Computed values

InSb₂S₄Cl (space group C2/m, #12), at the r2SCAN+rVV10 geometry
functional: HSE06 with spin-orbit coupling
computed band gap: 2.14 eV
observed: band gap 1.8 eV (UV-vis diffuse reflectance)

rock-salt NaBr (space group Fm-3m)
functional: OFR2
bulk modulus: 25 GPa
observed: bulk modulus 20.5 GPa

Ruddlesden–Popper Sr₃Ti₂O₇
functional: PBE0
formation energy: -3.24 eV per atom

NdN (space group Fm-3m)
functional: r²SCAN+rVV10
formation energy: -1.67 eV per atom
observed: formation enthalpy -73 kcal/mol (NaCl type)